DFT results

| Compound | Space group | Case | lab value | Functional | Result |
|---|---|---|---|---|---|
| Al2W3Zr3C4 | No. 156 | Ti dopant on a Zr site (Ti_Zr) (site 2 of 3), 1 out of 12 | - | r2SCAN | lattice parameter a 3.136 Å; unit-cell parameter c 19.14 Å; average distance from the dopant site to its 6 nearest neighbors 2.246 Å; volume change per atom -0.895 % |
| AlCuRhSc | No. 216 | - | - | r2SCAN | lattice parameter a 6.196 Å; mass density 6.657 g/cm^3; mean NN distance 2.683 Å; shortest interatomic contact 2.683 Å |
| Cs3TeO3F3 | No. 146 | S dopant on an O site (S_O), 1 out of 9 | - | HSE06 | lattice parameter a 6.903 Å; unit-cell parameter c 16.95 Å; average distance from the dopant site to its nearest neighbor 2.318 Å; volume change per atom 4.472 % |
| Al5Ga | No. 187 | In dopant on a Ga site (In_Ga), 1 out of 4 | - | r2SCAN | lattice parameter a 2.852 Å; unit-cell parameter c 14.15 Å; average distance from the dopant site to its 12 nearest neighbors 2.919 Å; volume change per atom 2.456 % |
| CuCa2O3 | No. 71 | Mg dopant on a Ca site (Mg_Ca), 1 out of 10 | - | r2SCAN | lattice parameter a 3.218 Å; length of lattice vector b 3.772 Å; unit-cell parameter c 12.02 Å; average distance from the dopant site to its 7 nearest neighbors 2.348 Å; volume change per atom -1.927 % |
| ordered In0.5Ga1.5NAs | No. 160 | P dopant on a N site (P_N) (next to 3 Ga and 1 In), 1 out of 8 | - | r2SCAN | lattice parameter a 3.673 Å; unit-cell parameter c 37.69 Å; average distance from the dopant site to its 4 nearest neighbors 2.455 Å; volume change per atom 2.836 % |
| A15 Mo3Ge | Pm-3n | - | a = 4.933 Å (polycrystal) | PBEsol | lattice parameter a 4.908 Å |
| NiPt4Co2Fe3 | No. 25 | - | - | PBEsol | lattice parameter a 2.649 Å; length of lattice vector b 3.661 Å; unit-cell parameter c 13.16 Å |
| U4B3C5 | No. 25 | - | - | r2SCAN | lattice parameter a 3.233 Å; length of lattice vector b 3.645 Å; unit-cell parameter c 11.80 Å; mass density 12.47 g/cm^3; mean NN distance 1.813 Å; mean bond length at the U site for 11-fold coordination 2.590 Å |
| Pt2Co | No. 189 | Au dopant on a Pt site (Au_Pt) (12-fold site), 1 out of 18 | - | PBEsol | lattice parameter a 7.297 Å; unit-cell parameter c 2.696 Å; average distance from the dopant site to its 12 nearest neighbors 2.727 Å; volume change per atom 0.455 % |
| BiPb2ScO6 | No. 14 | Ge dopant on a Bi site (Ge_Bi), 1 out of 4 | - | r2SCAN | lattice parameter a 5.763 Å; length of lattice vector b 5.780 Å; unit-cell parameter c 9.992 Å; average distance from the dopant site to its 6 nearest neighbors 1.941 Å; volume change per atom -3.251 % |
| Al2Sc6CN | No. 225 | - | - | r2SCAN | lattice parameter a 8.903 Å |